DFT results

Zr2Ti3N5 [C2/m], -2.4% uniaxial strain along [001]
functional: DFT-PBE
volume per atom: 10.6 Å3/atom

InBAl2Sb4 [Pm]
functional: DFT (LDA)
volume per atom: 26.7 Å3/atom

hcp Pd [P6$_3$/mmc, #194]
functional: PET-OMat-S (machine-learned potential)
volume per atom: 15.4 Å3/atom
expt.: Pd (Fm-3m): volume = 14.75 Å³/atom (diffraction)

VCrSr$_2$O$_6$ [P4/mmm, #123]
functional: DFT-PBEsol
remark: not the ground state
volume per atom: 11.0 Å3/atom

BiSbTe$_3$ [R3m, #160], at 1.5 gigapascals
functional: PBE+D3(BJ)
volume per atom: 31.3 Å3/atom

MgGeN$_2$ [R3m, #160], -0.75% equibiaxial strain in (0001)
functional: DFT-PBEsol
volume per atom: 11.8 Å3/atom

SnSi$_5$ [P3m1, #156], -1.2% equibiaxial strain in (0001)
functional: TPSS
volume per atom: 22.1 Å3/atom

AlTaTiC [P$\bar{3}$m1, #164], -3% equibiaxial strain in (0001)
functional: PET-OMat-S (machine-learned potential)
volume per atom: 13.7 Å3/atom

CuGaO2 [R3m]
functional: SevenNet-l3i5 (machine-learned potential)
volume per atom: 12.4 Å3/atom
expt.: CuGaO2 (R-3m): volume = 11.32 Å³/atom (diffraction)

Ag
functional: DFT-PBE
volume per atom: 17.9 Å3/atom
expt.: volume = 17.05 Å³/atom (293 K, diffraction)

Co$_2$RuSi$_6$ [P$\bar{3}$m1, #164]
functional: rev-vdW-DF2
volume per atom: 13.5 Å3/atom

ZnKNaO$_2$ [I4mm, #107], at 7.5 gigapascals
functional: DFT-PBEsol
volume per atom: 15.0 Å3/atom
expt.: ZnKNaO2 (P21/c) at ambient pressure: volume = 15.13 Å³/atom (diffraction)

AlB$_3$As$_4$ [P$\bar{6}$m2, #187]
functional: GFN1-xTB (tight binding)
remark: doubtful: it relaxed to a cell whose proportions differ from the given one's by over 8%
volume per atom: 18.3 Å3/atom

GaInSb$_2$ [P3m1, #156], -3.6% equibiaxial strain in (10$\bar{1}$0)
functional: DFT-PBEsol
volume per atom: 30.2 Å3/atom

Cs$_2$GeF$_6$ [Fm$\bar{3}$m, #225]
functional: PET-MAD-S 1.6 (machine-learned potential)
volume per atom: 20.1 Å3/atom
expt.: volume = 20.18 Å³/atom (diffraction)

Ni$_3$PtGeSi$_3$ [Pm, #6], at 2 gigapascals
functional: DFT-PBEsol
volume per atom: 12.8 Å3/atom